Calculated properties

With MS2, we obtain for Li4Mg4As3P (P-43m) (remark: doubtful: it includes the strain energy of another functional's geometry) a heat of formation of -0.81 eV per atom.
Calculations on CdHgI4 (P-4m2) with PBE+D3(BJ) yield a cell length a of 4.401 Å and a cell parameter along the c axis of 12.48 Å.
Calculations on a neutral phosphorus vacancy in chalcopyrite MgSiP2 (32 atoms/cell) with PBE yield a mean radial shift ⟨Δr⟩ of the defect's first neighbours (negative if inward) of -0.163 Å and a maximum change in position of a host atom of 0.270 Å.
Calculations on the (100) surface of HfTiO4 (C2/m) (10.0 Å film) with MACE-MPA-0 (machine-learned potential) yield a surface formation energy of 1.09 J/m2.
Calculations on the (11-20) surface plane of NaNdS2 (R-3m) (4.1-Å-thick slab) with r2SCAN (remark: doubtful: it includes the strain energy of another functional's geometry) yield a surface formation energy of 0.71 J/m2.
Calculations on the (001) surface plane of fcc Ru (21.0-Å-thick slab) with PBE yield a near-Fermi-level density of states (DOS, window half-width ≈ 0.2 eV) of 1.299 states/eV per atom.
Calculations on SiSn (P-6m2) with LDA yield an average volume per atom of 25.8 Å3/atom.
With PBEsol, we obtain for a neutral boron vacancy (site 1 of 5) in B5NP4 (Cm) (30 atoms/cell) a mean radial shift ⟨Δr⟩ of the defect's first neighbours (negative if inward) of -0.083 Å and a maximum change in position of a host atom of 0.144 Å.
Calculations on the (010) surface plane of GeSiC (C2/m) (6.9-Å-thick slab) with SevenNet-0 (machine-learned potential) yield a surface formation energy of 0.54 J/m2.
With LDA, we obtain for a neutral Na vacancy in Na2LiF3 (P-3m1) (24-atom cell, from the pure elements) (remark: doubtful: it includes the strain energy of another functional's geometry) an E_f of 6.44 eV.
With PBE, we obtain for the (110) surface plane of TlAs (F-43m) (11.2-Å-thick slab) (remark: doubtful: the gap is so narrow that the bands may be crossed or inverted) a computed direct gap Eg,dir of 0.059 eV.
Calculations on the (001) surface plane of GeSiO4 (P2_1/c) (4.7-Å-thick slab) with PBE+D3(BJ) (remark: doubtful: it includes the strain energy of another functional's geometry) yield a surface formation energy of 1.21 J/m2.
Calculations on the (110) surface of TaNbC2 (P4/mmm) (8.9 Å film) with PBEsol yield a computed Eg of 0.00 eV.
With TPSS, we obtain for the (111) surface of ceria (CeO2) (Fm-3m) (6.3 Å film) an ionization energy of 6.23 eV. Experimentally, CeO2 (Fm-3m) has an ionisation energy of 7.55 eV (film, (111) face, photoelectron spectroscopy).
With PBE, we obtain for Ca4Zr4S11O (P1) a S–neighbour distance averaged over the 3 closest atoms of 2.662 Å.
With LDA, we obtain for Hf2TiC3 (P-3m1) a near-Fermi-level density of states (DOS, window half-width ≈ 0.2 eV) of 0.150 states/eV per atom.
With revTPSS, we obtain for arsenic at the tellurium position (6-fold site) in a sheet of Sc2Te3 (8.33% As doping) an electron work function of 5.60 eV.
Calculations on an atomically thin sheet of BiInSe3 (R3m) (layer count 3) with r²SCAN+D4 yield a computed direct gap Eg,dir of 0.950 eV.
Calculations on phosphorus at the silicon position (site 2 of 5) in Si5C4Ge (Cm) (1 out of 15) with rev-vdW-DF2 yield a near-Fermi-level density of states (DOS, window half-width ≈ 0.4 eV) of 0.134 states/eV per atom.
With PBEsol, we obtain for GaAlSe3 (Cc) a mh* (harmonic average over directions) of 0.401 m_0, a G_VRH of 21.66 GPa, a polycrystalline Young's modulus (Hill) of 53.51 GPa, a VRH Poisson's ratio of 0.235, a longitudinal wave velocity of the polycrystalline aggregate of 3.711 km s⁻¹ and a vt (polycrystal) of 2.183 km s⁻¹.
Calculations on strontium at the lanthanum position (8-fold site) in La5Pb3 (P6_3/mcm) (1 out of 20) with r2SCAN yield a ΔE_sub of 0.11 eV.
With MACE-MPA-0 (machine-learned potential), we obtain for the (11-20) surface plane of NiCuAl3 (P3m1) (6.1-Å-thick slab) a surface formation energy of 1.33 J/m2.
Calculations on the (10-10) surface of MgZnO2 (R-3m) (3.5 Å film) with MACE-MPA-0 (machine-learned potential) yield a surface formation energy of 1.39 J/m2.
With HSE06, we obtain for beryllium at the aluminum position (site 2 of 2) in Ga4Al2SbAs5 (P3m1) (25% Be doping) a computed HOMO-LUMO gap of 0.000 eV.
Calculations on a (100) film of WMoSi4 (about 8 Å thick ({001} on the underlying tetragonal axes), with Al for the outermost Si) with PBEsol yield a near-Fermi-level density of states (DOS, window half-width ≈ 0.2 eV) of 0.744 states/eV per atom.
Calculations on Ge5C3 (P-43m) with GFN1-xTB (tight binding) yield a G_VRH of 68.97 GPa, a polycrystalline Young's modulus (Hill) of 173.8 GPa, a maximum zone-centre vibrational frequency of the computational cell of 513.4 cm⁻¹, an enthalpy of mixing ΔH_mix with respect to pure Fd-3m carbon and Fd-3m germanium of 1015 meV atom⁻¹, a VRH Poisson's ratio of 0.260 and an empirically predicted hardness HV of 10.41 GPa.
Calculations on indium at the zinc position in KZnP (P6_3/mmc) (-1% biaxial strain in the (0001) plane, 1/8 doping) with PBE yield a cell length a of 4.053 Å, a cell parameter along the c axis of 10.48 Å, a mean dopant-site bond length (CN = 3) of 2.471 Å and a relative change in mean atomic volume of 1.695 %.
Calculations on the (11-20) surface plane of Ga2AlN3 (P3m1) (7.9-Å-thick slab) with PBEsol yield a conduction band minimum below the vacuum level of 3.93 eV.
With HSE06@PBE, we obtain for the (100) surface of CsO3Cl (Pmn21) (6.6 Å film) a computed Eg of 6.55 eV.
Calculations on HfZr5N8 (R-3m) with PET-MAD-S 1.6 (machine-learned potential) yield a vt (polycrystal) of 3.865 km s⁻¹ and a Debye temperature derived from elastic moduli of 540.7 K.
Calculations on an atomically thin sheet of ZrSn2S6 with SCAN yield an ionization energy of 7.00 eV.
With rVV10, we obtain for the (101) surface of C16 Zr2Ni (I4/mcm) (10.0 Å film) (remark: doubtful: it includes the strain energy of another functional's geometry) a surface formation energy of 1.94 J/m2.